{"formula": "Co2B", "sg": "I4/mcm", "measured": "volume = 8.85 Å³/atom (diffraction)", "xc": "DFT (r2SCAN)", "atomic volume [Å^3/atom]": 8.6}
{"formula": "M'-TaYO4", "xc": "PBE0", "total magnetic moment per atom [μ_B/atom]": 0.00}